Simulation summary

Q: What does hybrid DFT (HSE06) give for monoclinic InGa2AsP2 in C2, No. 5?
A: The calculated least direct gap is 1.76 eV.

Q: What does hybrid DFT (HSE06) give for triclinic K2Cd(SeO4)2·2H2O in P-1, No. 2?
A: The calculated least direct gap is 5.40 eV.

Task: estimate the B3LYP result for LaAgMo2O8 in I-4.
Answer: calculated least direct gap 4.65 eV and density 5.34 g/cm³

Q: What does hybrid DFT (HSE06) give for ThNI in P4/nmm?
A: The calculated least direct gap is 3.76 eV.

Q: What does hybrid DFT (HSE06) give for orthorhombic AlTeBr in Pca2_1, No. 29?
A: The calculated least direct gap is 3.90 eV.

Task: estimate the hybrid DFT (HSE06) result for trigonal sodium lead sulfide Na2PbS2 in P-3m1, No. 164.
Answer: calculated least direct gap 2.56 eV

Q: What does hybrid DFT (HSE06) give for orthorhombic gallium oxide chloride (GaOCl) in Pca2_1, No. 29?
A: The calculated least direct gap is 4.37 eV.

Task: estimate the HSE06+D3 result for WS2 in R3m.
Answer: calculated least direct gap 2.51 eV, density 8.20 g/cm³ and energy above competing phases -910 meV/atom
In experiments on it, the smallest direct gap is 2.06 eV (3R, 77 K, A exciton transition energy, exciton binding not added) and the density is 7.73 g/cm³ (3R).

Q: What does hybrid DFT (HSE06) give for cubic lithium barium technetium oxide LiBa2TcO6 in Fm-3m, No. 225?
A: The calculated least direct gap is 2.30 eV.

Task: estimate the hybrid DFT (HSE06) result for LiLuS2 in R-3m.
Answer: calculated least direct gap 4.23 eV, density 5.25 g/cm³ and energy above competing phases -64 meV/atom

Task: estimate the hybrid DFT (HSE06) result for rhombohedral Na3SbSeS3 in R3m, No. 160.
Answer: calculated least direct gap 2.91 eV, calculated band gap with spin-orbit coupling 2.85 eV, density 3.12 g/cm³ and energy above competing phases 4 meV/atom

Q: What does hybrid DFT (HSE06) give for orthorhombic zinc orthogermanate (Zn2GeO4) in Pbam, No. 55?
A: The calculated least direct gap is 3.49 eV.
In the lab, Zn2GeO4 (R-3) shows a band gap of 4.4 eV (powder, diffuse reflectance).